DFT results

At the PET-OMAD-S (machine-learned potential) level, Sn5Si3 (space group P3m1) shows a formation enthalpy of 0.2 eV/atom.
According to DFT (PBE), Ga$_6$N$_5$P (space group Cm, no. 8) (+2% biaxial strain in the (001) plane) has an atomic volume of 13 A^3/atom.
At the DFT (PBE) level, Mg$_4$SnSiO$_8$ (space group F$\bar{4}$3m, no. 216) (-1.5% biaxial strain in the (001) plane) shows a crystallographic density D$_x$ of 4.184 g/cm^3, a mean distance to the closest neighbouring atom of 1.878 Å, a minimum first-shell distance around Sn of 1.952 Å, a longest center-to-vertex distance in the Sn coordination polyhedron of 1.952 Å and a relative change in the (001) interplanar spacing of 1.505 %.
At the DFT (PBE) level, anatase hafnium(IV) oxide shows a theoretical band gap of 4.5 eV. In experiments on HfO2 (monoclinic, P21/c), the band gap is 5.7 eV.
According to MACE-MPA-0+D3(BJ) (machine-learned potential), Al2SbP (space group R3m) has an elastic stiffness c44 of 27.90 GPa.
According to DFT (r2SCAN), V2CN (space group P4/mmm) has a frequency of the lowest Γ-point optical mode (negative values denote imaginary frequencies) of 206.5 cm^-1.
At the DFT-LDA level, intermetallic NiZnSn$_2$ (space group P$\bar{3}$m1, no. 164) (at 2.5 GPa) shows a theoretical band gap of 0.0 eV.
According to DFT (PBEsol), Cd3Zn2O5 (space group R-3m) has an atomic volume of 12 A^3/atom.
According to PBE+U, Rb$_2$Co$_3$O$_4$ (rubidium cobalt oxide) (space group C2/c, no. 15) has an atomic volume of 16 A^3/atom.
At the PET-MAD-S 1.6 (machine-learned potential) level, KScO2 (space group R-3m) shows a frequency of the lowest Γ-point optical mode (negative values denote imaginary frequencies) of 122.0 cm^-1.
At the DFT (PBE) level, Sc$_2$InAl$_3$N$_6$ (scandium indium aluminum nitride) (space group C2/m, no. 12) shows an atomic volume of 10 A^3/atom.
At the revPBE+D3(BJ) level, a nanosheet of SnCdO$_2$ (tin cadmium oxide) (remark: doubtful) shows an ionization energy of 3.4 eV.
At the HSE06@PBE level, trilithium arsenide (space group Fm$\bar{3}$m, no. 225) shows a theoretical band gap of 1.8 eV.
According to SevenNet-l3i5 (machine-learned potential), LiGaOTe (space group P3m1) has an atomic volume of 20 A^3/atom.
At the DFT (PBEsol) level, double perovskite Ba$_2$CaTeO$_6$ (at 3 GPa) shows an atomic volume of 14 A^3/atom.
According to DFT (PBEsol), delta-tungsten mononitride has a Θ$_D$ (elastic) of 519.8 K.
According to DFT (PBEsol), Ga$_2$Al$_2$B$_3$As$_7$ (space group I$\bar{4}$m2, no. 119) (+1.2% uniaxial strain along [100]) has an atomic volume of 19 A^3/atom.
At the PET-OMat-S (machine-learned potential) level, TiO2-II (space group Pbcn) shows an atomic volume of 11 A^3/atom. As measured, TiO2 (P42/mnm) has a volume of 10.38 Å³/atom (diffraction).
At the DFT (PBE) level, In2Sc3Al3N8 (space group Cm) shows an effective mass of electrons of 0.29 m_e.
At the DFT (PBEsol) level, Ga$_2$ScInO$_6$ (gallium scandium indium oxide) (space group R3, no. 146) (-3% biaxial strain in the (0001) plane) shows a cell parameter a of 5.030 Å, a unit-cell parameter c of 14.40 Å, a crystallographic density D$_x$ of 6.238 g/cm^3, a mean distance to the closest neighbouring atom of 1.949 Å, a minimum first-shell distance around Ga of 1.918 Å and a longest center-to-vertex distance in the Ga coordination polyhedron of 2.037 Å.
According to DFT (r2SCAN), Ta$_3$AlC$_2$ MAX phase (+1.2% biaxial strain in the (10-10) plane) has a density of electronic states g(E) within roughly 0.4 eV on either side of the Fermi level of 0.176 states/eV per atom, an E$_{strain}$ of 5.688 meV atom⁻¹ and an average of the two in-plane principal stresses (tension taken as positive) of 5.720 GPa.
According to DFT (r2SCAN), IrNi3Si4 (space group Pm) has a density of electronic states g(E) within roughly 0.2 eV on either side of the Fermi level of 0.256 states/eV per atom.
According to DFT (PBEsol), intermetallic TiAg (space group P4/nmm, no. 129) (on the lattice of TiCu) has a ρλ figure of merit for basal-plane transport of 9.905 10⁻¹⁶ Ω m² and a ρ$_{0λ}$ along c of 17.17 10⁻¹⁶ Ω m².
According to PET-OMat-S (machine-learned potential), beta′-NbRu (-2.4% uniaxial strain along [110]) has an atomic volume of 16 A^3/atom. In experiments on unstrained NbRu (P4/mmm), the volume is 15.21 Å³/atom (diffraction).